{"compound": "Rh₂PtCu₂Al₃", "space_group": "Cmm2", "method": "r²SCAN", "near-Fermi-level density of states (DOS, window half-width ≈ 0.2 eV) [states/eV per atom]": 0.341}
{"compound": "Hf₃SSe₄Te", "space_group": "P3m1", "method": "LAK", "near-Fermi-level density of states (DOS, window half-width ≈ 0.2 eV) [states/eV per atom]": 0.141}
{"compound": "TiZnIn₂", "space_group": "P4/mmm", "system": "lattice parameters set to ScZnIn₂ values", "method": "r²SCAN", "near-Fermi-level density of states (DOS, window half-width ≈ 0.2 eV) [states/eV per atom]": 0.359}
{"compound": "LaRuIrB₂", "space_group": "I4̄m2", "method": "HSE12s", "near-Fermi-level density of states (DOS, window half-width ≈ 0.2 eV) [states/eV per atom]": 0.166, "Voigt–Reuss–Hill shear modulus [GPa]": 82.46, "VRH-averaged elastic modulus E [GPa]": 205.7, "stiffness matrix element C11 [GPa]": 359.4, "stiffness matrix element C12 [GPa]": 93.72, "stiffness matrix element C13 [GPa]": 47.31}
{"compound": "Sr2Ir2GaGe", "space_group": "P4mm", "method": "LDA", "near-Fermi-level density of states (DOS, window half-width ≈ 0.2 eV) [states/eV per atom]": 0.513}
{"compound": "Cu₃Ni", "space_group": "Fm3̄m", "system": "lattice parameters set to Cu₃Al values", "method": "r²SCAN", "near-Fermi-level density of states (DOS, window half-width ≈ 0.2 eV) [states/eV per atom]": 0.425, "mean Fermi speed [10⁵ m/s]": 5.693, "highest spin moment of any atom [μB]": 0.000}
{"compound": "Ti₄CoAg", "space_group": "P4/mmm", "method": "rMS-RPBEl", "near-Fermi-level density of states (DOS, window half-width ≈ 0.2 eV) [states/eV per atom]": 0.596, "spin polarization near EF [%]": 5.56, "highest spin moment of any atom [μB]": 1.027}
{"compound": "Y3O", "space_group": "P6322", "system": "on the lattice of Sc3O", "method": "HSE", "near-Fermi-level density of states (DOS, window half-width ≈ 0.2 eV) [states/eV per atom]": 0.920}
{"compound": "Nb₄B₂SnP", "space_group": "P6̄m2", "method": "HISS", "near-Fermi-level density of states (DOS, window half-width ≈ 0.2 eV) [states/eV per atom]": 0.297}
{"compound": "cubic CaFeO3", "space_group": "Pm-3m", "system": "on the lattice of SrFeO3", "method": "GGA-PBEsol", "near-Fermi-level density of states (DOS, window half-width ≈ 0.2 eV) [states/eV per atom]": 0.221, "spin polarization near EF [%]": -31.80, "highest spin moment of any atom [μB]": 2.746, "experiment": "CaFeO3 (Pnma): ordered moment = 3.5 μB (for Fe, the larger of two Fe moments, in a spiral model, at 15 K, by neutron diffraction, on a powder)"}
{"compound": "MgSc3Cu2", "space_group": "P4/mmm", "system": "on the lattice of MgSc3Ru2", "method": "AM05", "near-Fermi-level density of states (DOS, window half-width ≈ 0.2 eV) [states/eV per atom]": 0.764}
{"compound": "C49 HfGe₂", "system": "+1.5% biaxial (001) strain at constant perpendicular cell length", "method": "HSE", "near-Fermi-level density of states (DOS, window half-width ≈ 0.2 eV) [states/eV per atom]": 0.252, "elastic strain energy [meV per atom]": 6.444, "average of the two in-plane principal stresses (tension taken as positive) [GPa]": 3.813}